Relaxed structures from a DFT study of Au on Nb's site in Nb2O5 (C2/c)

They can include metastable forms and reference structures, such as a clean host or a free molecule. Learned potentials proposed many of the starting structures, and made any amorphous part.

A periodic cell (AuNb19O50, charge +3, atomic moments summing to 0.9 μB), relaxed in r2SCAN with forces of up to 1.27 eV/Å left:
70
Lattice="6.3972 -7.3394 0.0298 -7.8231 -2.4465 5.3619 -4.9713 -7.3394 -5.4214" pbc="T T T"
Nb -3.485 -11.05 -4.112
Nb -0.666 -13.639 -3.981
O -5.296 -7.066 -3.938
Au -3.552 -6.19 -3.742
O -1.729 -15.034 -3.314
O -1.75 -10.128 -3.341
O -4.263 -9.552 -2.901
O 2.044 -12.002 -2.786
O -0.654 -12.449 -2.578
O -7.084 -10.049 -2.529
O -0.673 -7.571 -2.466
O -3.212 -11.892 -2.085
O 3.178 -9.425 -1.989
O -3.187 -6.997 -1.967
Nb -4.182 -13.314 -1.388
O -6.037 -12.676 -1.362
Nb -1.354 -10.942 -1.375
Nb 2.174 -10.944 -1.253
O 0.392 -10.202 -1.286
Nb -7.827 -8.559 -1.333
Nb -4.305 -8.637 -1.339
O -6.061 -7.81 -1.323
Nb 2.215 -6.061 -1.304
Nb -1.328 -6.023 -1.289
O 0.44 -5.296 -1.29
O -8.827 -11.926 -0.683
O -2.455 -9.44 -0.709
O -2.426 -4.507 -0.668
O -2.655 -14.437 -0.631
O 4.067 -6.895 -0.634
O -4.987 -10.117 -0.192
O -5.005 -5.151 -0.162
O 1.413 -2.708 -0.197
O -5.674 -14.948 -0.06
O 1.512 -7.538 -0.08
O -6.971 -14.646 0.088
O -1.514 -12.02 0.12
O -7.802 -9.535 0.189
O -1.403 -7.052 0.198
O -1.374 -2.083 0.166
O -4.058 -12.688 0.68
O -10.383 -10.132 0.656
O -3.946 -7.688 0.658
O 2.704 -5.141 0.662
O -3.921 -2.789 0.672
O -6.808 -11.789 1.35
O -0.372 -9.349 1.299
Nb -2.17 -8.603 1.323
O -6.827 -6.926 1.272
Nb -5.069 -6.201 1.312
Nb -8.599 -6.143 1.297
O -0.31 -4.44 1.334
Nb -2.02 -3.549 1.27
Nb -5.053 -11.092 1.379
Nb -8.605 -10.987 1.369
Nb 1.373 -8.618 1.398
O -3.173 -10.156 1.994
O -9.617 -7.717 2.021
O -3.107 -5.196 1.965
O -5.659 -9.522 2.538
O -5.662 -4.657 2.521
O 0.672 -7.125 2.61
O -8.528 -5.166 2.834
O -2.121 -7.612 2.863
O -4.587 -6.969 3.36
O -4.633 -2.119 3.352
Nb -2.838 -5.875 3.706
Nb -2.809 -10.905 3.955
O -1.048 -10.184 3.993
Nb -5.686 -3.623 4.034

A periodic cell (AuNb19O50, charge +3, atomic moments summing to 2.6 μB), relaxed in r2SCAN with forces of up to 0.64 eV/Å left:
70
Lattice="6.3972 -7.3394 0.0298 -7.8231 -2.4465 5.3619 -4.9713 -7.3394 -5.4214" pbc="T T T"
Nb -3.483 -11.032 -4.099
Nb -0.667 -13.619 -4
O -5.298 -6.978 -3.981
Au -3.507 -6.179 -3.777
O -1.729 -15.034 -3.302
O -1.73 -10.118 -3.347
O -4.227 -9.522 -2.904
O 2.112 -12.004 -2.827
O -0.647 -12.435 -2.592
O -7.108 -10.054 -2.517
O -0.673 -7.612 -2.451
O -3.209 -11.889 -2.09
O 3.193 -9.436 -1.963
O -3.176 -7.039 -1.765
Nb -4.22 -13.302 -1.401
O -6.058 -12.604 -1.443
Nb -1.349 -10.961 -1.349
Nb 2.189 -10.975 -1.272
O 0.406 -10.225 -1.272
Nb -4.269 -8.602 -1.333
Nb -7.848 -8.536 -1.339
O -6.076 -7.839 -1.304
Nb -1.354 -6.069 -1.253
Nb 2.198 -6.051 -1.318
O 0.426 -5.318 -1.3
O -8.843 -11.907 -0.687
O -2.448 -9.481 -0.672
O -2.405 -4.511 -0.659
O -2.67 -14.438 -0.642
O 4.047 -6.909 -0.641
O -5.832 -14.78 -0.167
O -4.983 -10.12 -0.179
O -4.981 -5.196 -0.207
O 1.433 -2.627 -0.164
O 1.507 -7.538 -0.091
O -7.106 -14.516 0.023
O -1.492 -12.052 0.128
O -7.923 -9.544 0.206
O -1.366 -2.079 0.203
O -1.359 -7.06 0.266
O -10.381 -10.093 0.649
O -4.043 -12.694 0.67
O -3.949 -7.74 0.709
O 2.684 -5.124 0.654
O -3.918 -2.794 0.672
O -0.353 -9.369 1.324
Nb -2.147 -8.61 1.348
O -6.828 -6.952 1.269
Nb -8.601 -6.17 1.318
Nb -5.066 -6.241 1.277
O -0.297 -4.417 1.325
Nb -2.031 -3.552 1.281
O -6.736 -11.842 1.381
Nb -8.466 -11.069 1.402
Nb -4.97 -11.072 1.38
Nb 1.387 -8.614 1.383
O -3.13 -5.202 1.929
O -3.155 -10.182 2.013
O -9.579 -7.747 2.041
O -5.689 -4.67 2.444
O -5.662 -9.527 2.53
O 0.669 -7.125 2.611
O -8.527 -5.179 2.848
O -2.145 -7.605 2.868
O -4.614 -6.949 3.343
O -4.65 -2.129 3.353
Nb -2.866 -5.847 3.69
Nb -5.7 -3.654 3.943
Nb -2.819 -10.917 3.987
O -1.049 -10.193 3.99

A periodic cell (AuNb19O50, charge +2), relaxed in r2SCAN with forces of up to 0.57 eV/Å left:
70
Lattice="6.3972 -7.3394 0.0298 -7.8231 -2.4465 5.3619 -4.9713 -7.3394 -5.4214" pbc="T T T"
O -5.196 -6.834 -4.158
Nb -3.505 -11.04 -4.135
Nb -0.58 -13.514 -4.041
Au -3.355 -6.111 -3.873
O -1.742 -10.145 -3.403
O -1.723 -15.009 -3.345
O 2.2 -11.891 -2.952
O -4.266 -9.498 -2.925
O -0.663 -12.46 -2.552
O -7.047 -10.175 -2.54
O -0.739 -7.618 -2.493
O -3.234 -11.832 -2.077
O 3.181 -9.411 -2.003
O -3.292 -6.896 -2.015
Nb -4.353 -13.229 -1.472
Nb -7.758 -8.754 -1.533
O -6.126 -12.645 -1.396
Nb -1.395 -10.902 -1.424
Nb -4.306 -8.552 -1.383
O -6.087 -7.783 -1.428
Nb 2.154 -10.952 -1.347
O 0.377 -10.205 -1.349
Nb -1.337 -6.085 -1.321
Nb 2.169 -6.078 -1.324
O 0.391 -5.301 -1.31
O -8.898 -11.86 -0.72
O -2.454 -9.41 -0.738
O -2.432 -4.527 -0.713
O 3.961 -6.955 -0.648
O -2.95 -14.644 -0.524
O -4.358 -15.135 -0.375
O -4.994 -10.071 -0.235
O 1.428 -7.586 -0.179
O -4.986 -5.153 -0.247
O 1.397 -2.714 -0.234
O -1.51 -12.047 0.048
O -7.786 -14.387 0.14
O -7.805 -9.507 0.134
O -1.43 -7.055 0.201
O -1.409 -2.156 0.194
O -4.02 -12.625 0.628
O -10.354 -10.172 0.637
O -3.957 -7.684 0.632
O -3.932 -2.786 0.621
O 2.507 -5.218 0.693
O -6.817 -6.866 1.236
Nb -2.126 -3.803 1.239
O -6.771 -11.752 1.318
Nb -8.558 -11.007 1.295
Nb -4.997 -11.037 1.33
O -0.357 -9.304 1.322
Nb -5.019 -6.157 1.279
Nb -8.565 -6.063 1.31
O -0.343 -4.459 1.347
Nb -2.161 -8.607 1.353
Nb 1.424 -8.583 1.353
O -3.186 -5.25 1.947
O -3.176 -10.156 1.975
O -9.467 -7.728 2.023
O -5.687 -9.5 2.496
O 0.682 -7.022 2.514
O -5.715 -4.623 2.462
O -2.151 -7.605 2.872
O -8.514 -5.156 2.859
O -4.676 -6.963 3.331
O -4.637 -2.13 3.28
O -1.092 -10.193 3.986
Nb -2.948 -6.081 4.032
Nb -5.736 -3.609 3.987
Nb -2.868 -10.947 4.06

A periodic cell (AuNb19O50, charge +2, atomic moments summing to 1.8 μB), relaxed in r2SCAN with forces of up to 0.35 eV/Å left:
70
Lattice="6.3972 -7.3394 0.0298 -7.8231 -2.4465 5.3619 -4.9713 -7.3394 -5.4214" pbc="T T T"
Nb -0.632 -13.499 -4.055
Nb -3.511 -11.012 -4.128
O -5.271 -6.828 -4.147
Au -3.456 -6.075 -3.877
O -1.727 -15.034 -3.353
O -1.738 -10.118 -3.408
O 2.133 -11.911 -2.93
O -4.241 -9.463 -2.934
O -0.693 -12.466 -2.546
O -7.054 -10.164 -2.539
O -0.729 -7.619 -2.512
O -3.226 -11.808 -2.085
O 3.188 -9.429 -1.99
O -3.245 -6.978 -1.817
Nb -7.74 -8.716 -1.556
Nb -4.361 -13.239 -1.536
O -6.133 -12.651 -1.402
Nb -1.408 -10.943 -1.381
Nb -4.27 -8.559 -1.358
O -6.087 -7.795 -1.378
Nb 2.142 -10.954 -1.33
O 0.371 -10.217 -1.338
Nb -1.378 -6.122 -1.316
Nb 2.137 -6.081 -1.347
O 0.37 -5.319 -1.333
O -8.91 -11.844 -0.722
O -2.459 -9.443 -0.695
O 3.949 -6.954 -0.658
O -2.423 -4.528 -0.7
O -2.765 -14.518 -0.648
O -4.137 -15.037 -0.516
O -4.968 -5.186 -0.252
O -5.014 -10.087 -0.221
O 1.436 -7.609 -0.215
O 1.412 -2.628 -0.203
O -7.801 -14.364 0.15
O -1.487 -12.044 0.094
O -7.988 -9.507 0.133
O -1.402 -7.057 0.239
O -1.412 -2.153 0.213
O -3.997 -12.625 0.613
O -10.389 -10.072 0.62
O -3.934 -2.8 0.624
O -3.957 -7.732 0.7
O 2.479 -5.197 0.676
Nb -2.135 -3.809 1.237
O -6.732 -11.784 1.343
Nb -8.471 -11.067 1.313
Nb -4.93 -11.049 1.333
O -0.351 -9.328 1.331
Nb 1.417 -8.584 1.331
O -6.817 -6.894 1.251
Nb -5.019 -6.198 1.269
Nb -8.572 -6.102 1.338
Nb -2.148 -8.605 1.375
O -0.337 -4.437 1.355
O -3.161 -10.169 1.994
O -9.541 -7.701 2.02
O -3.193 -5.255 1.95
O 0.683 -6.981 2.412
O -5.743 -4.641 2.403
O -5.687 -9.506 2.476
O -2.141 -7.617 2.903
O -8.517 -5.159 2.871
O -4.644 -2.135 3.246
O -4.685 -6.955 3.334
Nb -5.726 -3.626 3.898
O -1.079 -10.196 3.994
Nb -2.961 -6.081 4.029
Nb -2.86 -10.946 4.079

A periodic cell (AuNb19O50, charge +2), relaxed in r2SCAN with forces of up to 0.29 eV/Å left:
70
Lattice="6.3972 -7.3394 0.0298 -7.8231 -2.4465 5.3619 -4.9713 -7.3394 -5.4214" pbc="T T T"
Nb -3.491 -11.041 -4.102
Nb -0.642 -13.593 -4.037
O -5.296 -7.029 -3.969
Au -3.556 -6.132 -3.811
O -1.707 -15.008 -3.345
O -1.756 -10.111 -3.348
O -4.262 -9.542 -2.892
O 2.064 -11.962 -2.81
O -0.659 -12.437 -2.59
O -7.077 -10.036 -2.538
O -0.681 -7.561 -2.488
O -3.227 -11.908 -2.071
O 3.168 -9.424 -1.978
O -3.196 -6.977 -1.993
Nb -4.209 -13.341 -1.362
O -6.028 -12.634 -1.392
Nb -1.365 -10.958 -1.387
Nb -7.813 -8.537 -1.357
Nb 2.165 -10.949 -1.257
O 0.383 -10.211 -1.277
Nb -4.276 -8.592 -1.349
O -6.046 -7.794 -1.328
Nb 2.19 -6.07 -1.316
Nb -1.36 -6.039 -1.295
O 0.415 -5.306 -1.303
O -8.84 -11.946 -0.668
O -2.451 -9.446 -0.713
O -2.435 -4.521 -0.657
O -2.627 -14.428 -0.635
O 4.023 -6.939 -0.645
O -5.71 -15.009 -0.166
O -4.982 -10.092 -0.192
O 1.403 -2.696 -0.181
O 1.488 -7.536 -0.085
O -4.971 -5.16 -0.15
O -7.049 -14.533 0.097
O -1.49 -12.02 0.12
O -7.797 -9.526 0.162
O -1.401 -7.069 0.187
O -1.395 -2.147 0.181
O -10.384 -10.102 0.624
O 2.695 -5.12 0.646
O -4.031 -12.666 0.682
O -3.929 -7.694 0.667
O -3.923 -2.799 0.684
Nb -8.596 -10.979 1.348
O -0.354 -9.347 1.31
Nb -2.164 -8.632 1.336
O -6.781 -6.906 1.305
Nb -8.562 -6.15 1.298
O -0.309 -4.446 1.344
Nb -2.064 -3.656 1.332
O -6.806 -11.756 1.356
Nb -5.028 -11.079 1.358
Nb 1.394 -8.612 1.4
Nb -5.006 -6.185 1.352
O -3.176 -10.169 1.996
O -9.61 -7.701 1.989
O -3.096 -5.244 2.055
O -5.669 -9.517 2.523
O -5.65 -4.648 2.531
O 0.679 -7.132 2.618
O -2.111 -7.618 2.848
O -8.537 -5.183 2.839
O -4.59 -6.987 3.379
O -4.625 -2.11 3.351
Nb -2.813 -5.983 3.9
Nb -2.841 -10.963 4.009
O -1.068 -10.229 3.97
Nb -5.702 -3.599 4.04

A periodic cell (AuNb19O50, charge +2, atomic moments summing to 1.8 μB), relaxed in r2SCAN with forces of up to 1.15 eV/Å left:
70
Lattice="6.3972 -7.3394 0.0298 -7.8231 -2.4465 5.3619 -4.9713 -7.3394 -5.4214" pbc="T T T"
Nb -3.478 -11.034 -4.106
Nb -0.646 -13.632 -4.004
O -5.291 -6.997 -4.014
Au -3.494 -6.194 -3.801
O -1.722 -15.036 -3.322
O -1.736 -10.133 -3.346
O -4.23 -9.53 -2.9
O 2.112 -11.999 -2.815
O -0.647 -12.452 -2.583
O -7.089 -10.05 -2.528
O -0.692 -7.595 -2.457
O -3.217 -11.898 -2.08
O 3.178 -9.426 -1.972
O -3.178 -7.033 -1.775
Nb -4.215 -13.311 -1.392
O -6.053 -12.604 -1.438
Nb -1.352 -10.96 -1.368
Nb 2.177 -10.982 -1.281
O 0.397 -10.224 -1.272
Nb -4.269 -8.6 -1.332
Nb -7.822 -8.542 -1.336
O -6.054 -7.811 -1.333
Nb -1.367 -6.069 -1.254
Nb 2.192 -6.054 -1.303
O 0.417 -5.323 -1.301
O -8.826 -11.92 -0.685
O -2.441 -9.472 -0.674
O -2.412 -4.508 -0.664
O -2.66 -14.436 -0.637
O 4.048 -6.911 -0.643
O -5.809 -14.804 -0.179
O -4.977 -10.108 -0.171
O -4.985 -5.179 -0.181
O 1.413 -2.712 -0.206
O 1.506 -7.544 -0.083
O -7.094 -14.51 0.035
O -1.503 -12.044 0.119
O -7.792 -9.526 0.187
O -1.37 -2.094 0.179
O -1.365 -7.056 0.263
O -10.356 -10.159 0.62
O -4.062 -12.698 0.678
O -3.95 -7.715 0.721
O 2.686 -5.139 0.66
O -3.916 -2.794 0.674
O -0.355 -9.356 1.329
Nb -2.16 -8.619 1.35
O -6.819 -6.932 1.279
Nb -8.602 -6.17 1.307
Nb -5.061 -6.203 1.318
O -0.302 -4.429 1.334
Nb -2.026 -3.567 1.283
O -6.802 -11.789 1.35
Nb -5.04 -11.088 1.377
Nb -8.593 -10.988 1.362
Nb 1.396 -8.626 1.394
O -3.113 -5.208 1.936
O -3.171 -10.175 2.006
O -9.571 -7.747 2.017
O -5.665 -9.523 2.543
O -5.651 -4.656 2.518
O 0.675 -7.124 2.613
O -8.535 -5.177 2.836
O -2.133 -7.615 2.874
O -4.599 -6.96 3.366
O -4.632 -2.118 3.356
Nb -2.854 -5.858 3.71
Nb -2.836 -10.924 3.972
O -1.063 -10.193 3.978
Nb -5.705 -3.607 4.035

A periodic cell (AuNb19O50, charge +4, atomic moments summing to 1.7 μB), relaxed in r2SCAN with forces of up to 0.77 eV/Å left:
70
Lattice="6.3972 -7.3394 0.0298 -7.8231 -2.4465 5.3619 -4.9713 -7.3394 -5.4214" pbc="T T T"
Nb -3.484 -11.048 -4.107
Nb -0.691 -13.627 -3.981
O -5.309 -7.038 -3.907
Au -3.572 -6.156 -3.717
O -1.736 -15.034 -3.292
O -1.747 -10.112 -3.343
O -4.26 -9.54 -2.906
O 2.052 -11.991 -2.799
O -0.663 -12.431 -2.586
O -7.106 -10.054 -2.515
O -0.663 -7.592 -2.46
O -3.209 -11.88 -2.097
O 3.192 -9.425 -1.971
O -3.197 -6.987 -1.954
Nb -4.19 -13.305 -1.398
O -6.043 -12.671 -1.374
Nb -1.353 -10.948 -1.357
O 0.401 -10.204 -1.281
Nb -7.855 -8.552 -1.336
Nb -4.304 -8.638 -1.338
O -6.086 -7.841 -1.29
Nb 2.223 -6.063 -1.323
Nb -1.315 -6.025 -1.285
O 0.45 -5.292 -1.287
Nb 2.186 -10.933 -1.23
O -8.839 -11.92 -0.685
O -2.466 -9.451 -0.709
O -2.412 -4.505 -0.66
O -2.662 -14.436 -0.64
O 4.071 -6.889 -0.633
O -5.001 -10.128 -0.2
O -4.995 -5.176 -0.197
O 1.433 -2.615 -0.152
O -5.693 -14.926 -0.051
O 1.518 -7.533 -0.09
O -6.972 -14.631 0.087
O -1.505 -12.028 0.129
O -7.955 -9.55 0.214
O -1.396 -7.055 0.204
O -1.369 -2.066 0.195
O -3.939 -7.714 0.645
O -4.04 -12.687 0.671
O -10.412 -10.08 0.681
O 2.7 -5.123 0.653
O -3.923 -2.79 0.674
O -0.371 -9.36 1.292
Nb -2.157 -8.595 1.326
O -6.834 -6.949 1.265
Nb -5.071 -6.241 1.269
Nb -8.597 -6.149 1.308
O -0.301 -4.428 1.331
Nb -2.02 -3.54 1.274
O -6.737 -11.849 1.383
Nb -8.465 -11.078 1.411
Nb -4.977 -11.077 1.378
Nb 1.363 -8.603 1.387
O -3.119 -5.195 1.949
O -3.159 -10.163 1.998
O -9.618 -7.72 2.036
O -5.693 -4.673 2.438
O -5.66 -9.524 2.519
O 0.665 -7.126 2.607
O -8.525 -5.171 2.847
O -2.131 -7.611 2.867
O -4.6 -6.96 3.33
O -4.654 -2.128 3.347
Nb -2.85 -5.866 3.684
Nb -5.681 -3.671 3.937
Nb -2.797 -10.905 3.975
O -1.033 -10.193 3.991

A periodic cell (AuNb47O120, charge -2), relaxed in r2SCAN:
168
Lattice="-12.7944 0 -0.0595 -3.5454 7.3394 -10.813 -3.5454 -7.3394 -10.813" pbc="T T T"
O -17.422 -0.403 -21.024
O -7.757 0.148 -20.303
O -10.374 -0.353 -19.578
O -12.861 0.276 -19.103
O -15.633 -0.278 -18.734
O -18.135 0.387 -18.31
O -11.773 -2.095 -18.24
Nb -9.955 -1.172 -17.609
Nb -6.377 -1.17 -17.592
Nb -12.728 1.239 -17.567
Nb -16.257 1.31 -17.578
O -8.169 -0.462 -17.548
O -14.493 2.006 -17.428
O -17.378 -2.077 -16.973
O -10.96 0.367 -16.905
O -17.351 2.809 -16.941
O -7.091 -2.719 -16.426
O -13.463 -0.306 -16.384
O -7.081 2.161 -16.424
O -9.966 -2.182 -16.079
O -16.351 0.259 -16.064
O -9.932 2.725 -16.016
O -12.471 -2.843 -15.552
O -6.07 -0.357 -15.542
O -12.442 2.096 -15.508
O -8.867 -4.441 -14.903
Nb -10.656 -3.714 -14.893
Nb -7.088 -3.7 -14.888
O -15.284 -2.013 -14.914
Nb -17.053 -1.263 -14.919
Nb -13.487 -1.317 -14.857
O -8.868 0.464 -14.874
Nb -7.086 1.184 -14.882
O -15.284 2.91 -14.872
Nb -17.067 3.645 -14.907
Nb -13.495 3.638 -14.88
Nb -10.662 1.191 -14.845
O -5.293 -2.809 -14.216
O -11.687 -0.36 -14.242
O -5.289 2.091 -14.202
O -11.678 4.522 -14.216
O -14.175 -4.61 -13.761
O -7.812 -2.165 -13.729
O -14.217 0.262 -13.725
O -7.811 2.733 -13.717
O -14.183 5.168 -13.704
O -17.056 -5.164 -13.396
O -10.632 -2.735 -13.363
O -17.056 -0.284 -13.379
O -17.076 4.633 -13.377
O -10.651 2.164 -13.307
O -6.788 -4.529 -12.849
O -13.165 -2.12 -12.836
O -6.782 0.36 -12.838
O -13.178 2.805 -12.841
O -6.792 5.259 -12.837
Nb -11.383 -6.074 -12.186
Nb -7.827 -6.055 -12.205
O -9.609 -5.334 -12.226
Nb -4.972 -3.615 -12.161
O -15.992 -2.893 -12.216
Nb -11.436 -1.211 -12.205
Nb -7.846 -1.176 -12.191
O -9.61 -0.461 -12.237
Nb -14.204 1.26 -12.203
Nb -4.987 1.258 -12.165
O -15.995 1.986 -12.206
Nb -11.387 3.731 -12.17
Nb -7.808 3.718 -12.179
O -9.595 4.443 -12.178
Nb -14.223 6.205 -12.179
Nb -14.262 -3.791 -12.105
Nb -4.993 6.18 -12.145
O -12.345 -4.517 -11.499
O -5.993 -2.081 -11.514
O -12.404 0.375 -11.527
O -6.019 2.794 -11.511
O -12.409 5.26 -11.526
O -14.909 -5.24 -11.11
O -14.944 4.61 -11.056
O -8.507 -2.699 -11.023
O -14.914 -0.283 -11.033
O -8.534 2.163 -11.023
O -8.558 7.069 -11.029
O -4.995 5.117 -10.666
O -11.353 -7.05 -10.647
O -4.96 -4.629 -10.64
O -11.283 -2.095 -10.641
O -4.963 0.281 -10.626
O -11.373 2.74 -10.636
O -7.557 -5.244 -10.2
O -13.898 2.089 -10.161
O -13.866 -2.818 -10.146
O -7.489 -0.357 -10.144
O -7.513 4.536 -10.138
Nb -5.661 -6.186 -9.496
O -10.244 -4.4 -9.495
Nb -12.036 -3.659 -9.48
Nb -8.477 -3.714 -9.492
O -3.894 -1.993 -9.458
Nb -14.899 -1.276 -9.502
Nb -5.684 -1.268 -9.474
O -10.302 0.456 -9.48
Nb -12.084 1.185 -9.497
Nb -8.516 1.178 -9.487
O -3.913 2.904 -9.453
Nb -14.917 3.631 -9.525
Nb -5.702 3.624 -9.472
O -10.331 5.368 -9.483
Nb -12.116 6.108 -9.477
Nb -8.533 6.099 -9.488
Au -14.812 -6.175 -9.38
O -6.685 -2.806 -8.813
O -13.118 -0.337 -8.836
O -6.716 2.081 -8.82
O -13.123 4.532 -8.839
O -12.744 -5.143 -8.634
O -2.798 -4.613 -8.353
O -9.215 -2.151 -8.311
O -2.844 0.27 -8.293
O -9.238 2.726 -8.335
O -2.849 5.171 -8.295
O -12.015 -2.607 -7.96
O -12.086 2.172 -7.96
O -5.653 -5.179 -7.892
O -5.679 -0.277 -7.942
O -5.687 4.625 -7.946
O -14.577 -2.09 -7.467
O -14.611 2.809 -7.471
O -8.193 -4.548 -7.44
O -8.194 0.365 -7.442
Nb -6.354 -3.695 -6.781
Nb -2.803 -3.65 -6.795
O -4.582 -2.911 -6.769
Nb -12.753 -1.17 -6.785
Nb -9.189 -1.195 -6.771
Nb -6.4 1.258 -6.768
Nb -2.826 1.261 -6.762
O -4.614 1.99 -6.771
Nb -12.807 3.717 -6.807
Nb -9.234 3.706 -6.794
O -11.022 4.434 -6.793
O -10.98 -0.43 -6.742
O -7.412 -2.107 -6.118
O -13.826 0.371 -6.147
O -7.428 2.796 -6.131
O -9.949 -2.719 -5.602
O -3.556 -0.279 -5.603
O -9.95 2.151 -5.649
O -12.805 2.729 -5.271
O -12.784 -2.154 -5.245
O -6.383 0.272 -5.237
O -2.52 -2.811 -4.735
O -8.901 -0.355 -4.724
O -2.527 2.085 -4.719
O -5.327 -2 -4.07
Nb -7.123 -1.275 -4.076
Nb -3.55 -1.27 -4.072
O -11.732 0.46 -4.093
Nb -13.52 1.179 -4.109
Nb -9.947 1.203 -4.09
O -1.75 -0.361 -3.391
O -8.126 2.077 -3.43
O -4.274 0.276 -2.92
O -7.105 -0.292 -2.54
O -9.626 0.371 -2.051
O -12.462 -0.44 -1.438
O -2.513 0.358 -0.724

A periodic cell (AuNb47O120), relaxed in r2SCAN with forces of up to 0.14 eV/Å left:
168
Lattice="-12.7944 0 -0.0595 -3.5454 7.3394 -10.813 -3.5454 -7.3394 -10.813" pbc="T T T"
O -17.456 -0.354 -20.989
O -7.37 0.441 -20.32
O -10.231 -0.364 -19.644
O -12.771 0.275 -19.121
O -15.643 -0.269 -18.756
O -11.748 -2.086 -18.259
O -18.168 0.401 -18.295
Nb -9.955 -1.187 -17.594
Nb -6.403 -1.217 -17.575
O -8.167 -0.455 -17.59
Nb -12.75 1.244 -17.579
Nb -16.297 1.281 -17.58
O -14.537 2.009 -17.59
O -17.376 -2.074 -16.978
O -17.366 2.805 -16.977
O -10.969 0.355 -16.918
O -7.107 -2.734 -16.422
O -13.49 -0.287 -16.406
O -7.1 2.164 -16.427
O -9.939 -2.175 -16.062
O -16.342 0.278 -16.069
O -9.94 2.713 -16.045
O -12.463 -2.821 -15.564
O -6.071 -0.357 -15.554
O -12.462 2.09 -15.539
O -8.877 -4.452 -14.897
Nb -10.666 -3.719 -14.894
Nb -7.099 -3.728 -14.879
O -15.291 -2.004 -14.928
Nb -17.072 -1.278 -14.92
Nb -13.5 -1.303 -14.878
O -8.883 0.456 -14.879
Nb -10.673 1.182 -14.862
Nb -7.099 1.18 -14.889
O -15.278 2.897 -14.913
Nb -17.061 3.623 -14.924
Nb -13.493 3.642 -14.891
O -5.3 -2.812 -14.22
O -11.695 -0.372 -14.224
O -5.297 2.083 -14.219
O -11.686 4.534 -14.225
O -14.203 -4.639 -13.747
O -7.818 -2.179 -13.725
O -14.215 0.26 -13.736
O -7.817 2.726 -13.726
O -14.205 5.174 -13.719
O -17.057 -5.168 -13.398
O -10.651 -2.74 -13.359
O -17.067 -0.283 -13.393
O -17.064 4.604 -13.392
O -10.663 2.172 -13.337
O -6.781 -4.533 -12.85
O -13.184 2.808 -12.852
O -13.192 -2.143 -12.838
O -6.796 0.354 -12.845
O -6.786 5.248 -12.846
Nb -11.363 -6.08 -12.194
Nb -7.792 -6.073 -12.179
O -9.574 -5.352 -12.192
Nb -4.975 -3.62 -12.167
O -15.996 -2.895 -12.229
Nb -11.423 -1.209 -12.21
Nb -7.826 -1.189 -12.192
O -9.62 -0.488 -12.2
Nb -14.21 1.261 -12.213
Nb -4.991 1.259 -12.171
O -15.997 1.983 -12.222
Nb -11.395 3.733 -12.177
Nb -7.814 3.709 -12.189
O -9.599 4.437 -12.182
Nb -14.227 6.205 -12.199
Nb -4.99 6.151 -12.171
Nb -14.253 -3.756 -12.133
O -12.358 -4.536 -11.527
O -6.01 -2.086 -11.519
O -12.405 0.354 -11.542
O -6.009 2.805 -11.52
O -12.419 5.273 -11.516
O -14.937 -5.237 -11.085
O -14.931 4.627 -11.053
O -8.52 -2.738 -11.022
O -14.923 -0.284 -11.05
O -8.527 2.161 -11.031
O -8.515 7.061 -11.023
O -11.35 -7.058 -10.659
O -11.377 2.73 -10.655
O -4.96 -4.612 -10.637
O -11.356 -2.156 -10.634
O -4.979 0.277 -10.637
O -4.973 5.169 -10.635
O -13.892 -2.825 -10.151
O -13.896 2.081 -10.173
O -7.463 -5.261 -10.143
O -7.502 -0.368 -10.148
O -7.498 4.529 -10.144
Nb -5.592 -6.183 -9.48
O -10.286 -4.447 -9.482
Nb -12.046 -3.677 -9.524
Nb -8.486 -3.737 -9.495
O -3.908 -1.992 -9.467
Nb -14.914 -1.274 -9.522
Nb -5.696 -1.271 -9.478
O -10.304 0.454 -9.495
Nb -12.089 1.174 -9.501
Nb -8.517 1.177 -9.495
O -3.904 2.906 -9.47
Nb -14.909 3.627 -9.534
Nb -5.692 3.623 -9.474
O -10.309 5.379 -9.487
Nb -12.105 6.1 -9.49
Nb -8.508 6.08 -9.489
Au -14.814 -6.11 -9.334
O -13.066 -5.277 -8.846
O -6.705 -2.817 -8.817
O -13.111 -0.369 -8.848
O -6.715 2.08 -8.827
O -13.117 4.536 -8.847
O -2.853 -4.584 -8.35
O -9.222 -2.186 -8.32
O -2.837 0.273 -8.301
O -9.236 2.726 -8.336
O -2.853 5.173 -8.305
O -12.082 -2.736 -7.96
O -12.088 2.167 -7.969
O -5.659 -5.176 -7.949
O -5.687 -0.281 -7.946
O -5.683 4.606 -7.938
O -14.606 -2.084 -7.468
O -8.205 0.357 -7.451
O -14.61 2.812 -7.48
O -8.192 -4.551 -7.434
Nb -6.399 -3.656 -6.774
Nb -2.834 -3.618 -6.757
O -4.608 -2.907 -6.776
Nb -12.795 -1.182 -6.802
Nb -9.217 -1.192 -6.796
O -11.009 -0.467 -6.805
Nb -6.405 1.26 -6.779
Nb -2.83 1.266 -6.773
O -4.617 1.986 -6.777
Nb -12.802 3.714 -6.812
Nb -9.231 3.706 -6.799
O -11.016 4.435 -6.803
O -13.825 0.36 -6.158
O -7.417 -2.102 -6.125
O -7.425 2.805 -6.132
O -9.947 -2.723 -5.617
O -3.557 -0.279 -5.608
O -9.944 2.163 -5.644
O -12.796 -2.172 -5.269
O -12.806 2.725 -5.279
O -6.393 0.273 -5.247
O -2.529 -2.819 -4.753
O -8.912 -0.362 -4.75
O -2.528 2.079 -4.725
O -5.33 -1.994 -4.08
Nb -7.121 -1.266 -4.079
Nb -3.551 -1.26 -4.074
O -11.729 0.452 -4.119
Nb -13.514 1.177 -4.111
Nb -9.945 1.189 -4.1
O -1.745 -0.369 -3.409
O -8.129 2.077 -3.433
O -4.254 0.273 -2.903
O -7.091 -0.285 -2.546
O -9.614 0.36 -2.063
O -12.466 -0.447 -1.457
O -2.443 0.361 -0.7
